Computed values

[hybrid DFT (HSE06)] TiPdNiAu in I-4m2, (100) surface, 5.8 Å film: E_vac − EF = 4.43 eV
[hybrid DFT (HSE06)] pyrite-type palladium diselenide, (010) face, 9.0 Å thick film: E_vac − EF = 4.91 eV; vs measured: PdSe2 (puckered pentagonal layered, Pbca): work function = 4.88 eV (film, 20 layers, Kelvin probe force microscopy)
[r2SCAN+rVV10] tetragonal CuNiYSi₂ in I4̄m2, (100) face, 9.8 Å thick film: E_vac − EF = 4.37 eV
[optB88-vdW] BiAuSr₂, (110)-oriented film, about 8 Å thick, with antimony in place of the outermost bismuth (remark: doubtful): E_vac − EF = 3.27 eV
[vdW-DF3-opt2] hexagonal Al₃In₂PdY₃ in P6̄2m, (101̄0) face, 6.2 Å thick film: E_vac − EF = 3.65 eV
[HISS] orthorhombic AuRh₂La₂ in Cmmm, (110) face, 7.6 Å thick film: E_vac − EF = 2.60 eV
[r2SCAN+D3(BJ)-ATM] TaTe5 in Cmcm, sheet, 1 layer: E_vac − EF = 4.12 eV
[DFT (LDA)] cubic SnZnBa₂ in Fm3̄m, (110) face, 11.6 Å thick film: E_vac − EF = 2.78 eV
[DFT (PBEsol)] trigonal NiPd in P3m1, (112̄0) face, 7.9 Å thick film: E_vac − EF = 4.80 eV
[r2SCAN+SOC] tetragonal Rh₂SrSiGe in P4/nmm, (110) face, 8.5 Å thick film: E_vac − EF = 3.66 eV
[hybrid DFT (HSE06)] monoclinic Zn₆Ag₅Au in C2/m, (100) face, 20.3 Å thick film (remark: doubtful: the k-mesh, or the interpolation on it, may be too coarse): E_vac − EF = 4.60 eV
[DFT (LDA)] hexagonal NiPd₃ in P6₃/mmc, (0001) face, 8.8 Å thick film: E_vac − EF = 5.54 eV
[DFT (r2SCAN)] ZnCu₅Au₄, (100)-oriented film, ~13 Å thick, indexed on the ordered crystal's axes, outermost Au replaced by Ag: E_vac − EF = 4.25 eV
[TM] hexagonal AuPd₂Sc₃Mg₃ in P6̄2m, (101̄0) face, 6.2 Å thick film: E_vac − EF = 3.48 eV
[PBEsol+SOC] TiNiSi-type CoMnGe, (001) face, 3.5 Å thick film: E_vac − EF = 4.47 eV
[DFT (r2SCAN)] GaNi₂Mg, (110)-oriented film, about 8 Å thick, with indium in place of the outermost gallium: E_vac − EF = 4.19 eV
[r2SCAN+rVV10] ordered HfS₁.₄Se₀.₆, Br incorporated on the S sublattice (site 6 of 7) in a sheet, substitution level 1/14 (remark: doubtful): E_vac − EF = 4.88 eV
[DFT (r2SCAN)] CeC2, (110) film, about 10 Å thick, with La for the outermost Ce: E_vac − EF = 2.50 eV
[hybrid DFT (HSE06)] trigonal Sn₂CuNi in P3̄m1, (101̄0) face, 13.9 Å thick film: E_vac − EF = 4.34 eV
[vdW-DF] monoclinic Sc₂Fe₂CSn₂ in C2/m, (010) face, 6.7 Å thick film: E_vac − EF = 3.56 eV
[DFT (r2SCAN)] rhombohedral Al₄CuTi₂ in R3m, (112̄0) face, 5.6 Å thick film: E_vac − EF = 3.88 eV
[r2SCAN+SOC] tetragonal YCa₃ in P4/nmm, (101) face, 11.1 Å thick film: E_vac − EF = 2.76 eV
[DFT (LDA)] tetragonal RuCr₂V₃ in P4/mmm, (101) face, 11.0 Å thick film: E_vac − EF = 3.72 eV
[vdW-DF3-opt1] TaPd6Cu5 in Cmmm, (010) surface, 17.6 Å film: E_vac − EF = 4.89 eV